Simulation summary

[PBE+D3(BJ)] trigonal Ga4TeSe2S [P3m1, no. 156] (remark: without LO-TO splitting): highest phonon wavenumber at q = 0 (without LO–TO splitting) = 317 1/cm
[DFT (LDA)] tetragonal AlGaP2 [P-4m2, no. 115], -1.5% strain applied along the [110] axis (remark: without LO-TO splitting): highest phonon wavenumber at q = 0 (without LO–TO splitting) = 450 1/cm
[PET-OMat-S+D3(BJ) (machine-learned potential)] cubic Cs2CaZnBr6 [Fm-3m, no. 225] (remark: without LO-TO splitting): highest phonon wavenumber at q = 0 (without LO–TO splitting) = 198 1/cm
[PET-OMat-S (machine-learned potential)] monoclinic Sn3Si4C5Ge2 [Cm, no. 8] (remark: without LO-TO splitting): highest phonon wavenumber at q = 0 (without LO–TO splitting) = 913 1/cm
[PET-OMAD-S (machine-learned potential)] InBiSTe2, sheet (remark: without LO-TO splitting): highest phonon wavenumber at q = 0 (without LO–TO splitting) = 221 1/cm
[vdW-DF-cx] hexagonal CaAuAs [P63/mmc, no. 194] (remark: without LO-TO splitting): highest phonon wavenumber at q = 0 (without LO–TO splitting) = 227 1/cm
[DFT-PBEsol] rhombohedral Ga7PAs6 [R3, no. 146] (remark: without LO-TO splitting): highest phonon wavenumber at q = 0 (without LO–TO splitting) = 348 1/cm
[DFT-PBE] ZrSeTe, atomically thin sheet, in the MoSeTe lattice (remark: without LO-TO splitting): highest phonon wavenumber at q = 0 (without LO–TO splitting) = 286 1/cm
[PET-OMAD-S (machine-learned potential)] tetragonal HfTiN2 [P4/mmm, no. 123], ε_biax = +1% in the (001) plane (remark: without LO-TO splitting): highest phonon wavenumber at q = 0 (without LO–TO splitting) = 584 1/cm
[PET-MAD-S 1.6+D3(BJ) (machine-learned potential)] orthorhombic AlB3N4 [Imm2, no. 44], at a pressure of 3 GPa (remark: without LO-TO splitting): highest phonon wavenumber at q = 0 (without LO–TO splitting) = 1555 1/cm
[DFT-PBEsol] cubic RbBr [Pm-3m, no. 221], strained +6.75% in shear between [001] and [110] (remark: without LO-TO splitting): highest phonon wavenumber at q = 0 (without LO–TO splitting) = 94 1/cm [experimental value: RbBr (Fm-3m): highest zone-centre phonon 88 cm⁻¹ (film, far-infrared transmission)]
[PET-MAD-S 1.6 (machine-learned potential)] tetragonal NaBr2Cl [P4/mmm, no. 123] (remark: without LO-TO splitting): highest phonon wavenumber at q = 0 (without LO–TO splitting) = 287 1/cm
[EAM (force field)] TiWCu4 [F-43m] (remark: without LO-TO splitting): highest phonon wavenumber at q = 0 (without LO–TO splitting) = 386 1/cm
[PET-MAD-S 1.6 (machine-learned potential)] Cu3Au-type PaIr3, +2.4% (001) biaxial strain, out-of-plane dimension fixed (remark: without LO-TO splitting): highest phonon wavenumber at q = 0 (without LO–TO splitting) = 144 1/cm
[GFN1-xTB (tight binding)] wurtzite InP (remark: without LO-TO splitting): highest phonon wavenumber at q = 0 (without LO–TO splitting) = 336 1/cm [experimental value: InP (F-43m): highest zone-centre phonon 304 cm⁻¹ (at room temperature, by Raman scattering, on a single crystal)]
[r²SCAN+D3(BJ)-ATM] trigonal La2YAl3O9 [P-3m1, no. 164] (remark: without LO-TO splitting): highest phonon wavenumber at q = 0 (without LO–TO splitting) = 824 1/cm
[SevenNet-0 (machine-learned potential)] In2ScAlO6 [P-6m2] (remark: without LO-TO splitting): highest phonon wavenumber at q = 0 (without LO–TO splitting) = 686 1/cm
[rigid-ion Morse (force field)] ZrO2 [P42/nmc] (remark: doubtful; without LO-TO splitting): highest phonon wavenumber at q = 0 (without LO–TO splitting) = 914 1/cm [experimental value: highest zone-centre phonon 648 cm⁻¹ (tetragonal, powder, Raman spectroscopy)]
[DFT (LDA)] InBN2 [P-6m2] (remark: without LO-TO splitting): highest phonon wavenumber at q = 0 (without LO–TO splitting) = 950 1/cm
[SevenNet-l3i5 (machine-learned potential)] orthorhombic CaCuOS [Pmmm, no. 47] (remark: without LO-TO splitting): highest phonon wavenumber at q = 0 (without LO–TO splitting) = 369 1/cm
[PBE+D3(BJ)] demicheleite-(Br) (BiSBr) [Pnma] (remark: without LO-TO splitting): highest phonon wavenumber at q = 0 (without LO–TO splitting) = 286 1/cm [experimental value: highest zone-centre phonon 286.7 cm⁻¹ (Raman spectroscopy)]
[DFT-PBEsol] AgAs [P63/mmc] (remark: without LO-TO splitting): highest phonon wavenumber at q = 0 (without LO–TO splitting) = 200 1/cm
[PBE+U] LiLaZrTiO6 [P2/m] (remark: without LO-TO splitting): highest phonon wavenumber at q = 0 (without LO–TO splitting) = 762 1/cm
[MACE-MPA-0 (machine-learned potential)] Zn2InGa3O8 [R-3m] (remark: without LO-TO splitting): highest phonon wavenumber at q = 0 (without LO–TO splitting) = 618 1/cm
[PET-OMat-S (machine-learned potential)] trigonal Ga5SbAs6 [P3m1, no. 156] (remark: without LO-TO splitting): highest phonon wavenumber at q = 0 (without LO–TO splitting) = 252 1/cm
[MACE-MPA-0 (machine-learned potential)] orthorhombic InAlPSb [Pmm2, no. 25], strained +1.5% in shear between [010] and [100] (remark: without LO-TO splitting): highest phonon wavenumber at q = 0 (without LO–TO splitting) = 360 1/cm
[PBE+D3(BJ)] cubic LiAgO [F-43m, no. 216] (remark: without LO-TO splitting): highest phonon wavenumber at q = 0 (without LO–TO splitting) = 260 1/cm
[MACE-MPA-0+D3(BJ) (machine-learned potential)] In2TeSe [P3m1] (remark: without LO-TO splitting): highest phonon wavenumber at q = 0 (without LO–TO splitting) = 204 1/cm
[PET-OMat-S (machine-learned potential)] rhombohedral Mg2ZrHfS6 [R3, no. 146] (remark: without LO-TO splitting): highest phonon wavenumber at q = 0 (without LO–TO splitting) = 348 1/cm
[PW91] CdHgTe2 [P3m1], at 1 GPa (remark: without LO-TO splitting): highest phonon wavenumber at q = 0 (without LO–TO splitting) = 146 1/cm
[DFT-PBE] trigonal Cd2SeTe [P3m1, no. 156] (remark: without LO-TO splitting): highest phonon wavenumber at q = 0 (without LO–TO splitting) = 164 1/cm
[DFT-PBEsol] orthorhombic GeSiO4 [Cmmm, no. 65], at a pressure of 3 GPa (remark: without LO-TO splitting): highest phonon wavenumber at q = 0 (without LO–TO splitting) = 886 1/cm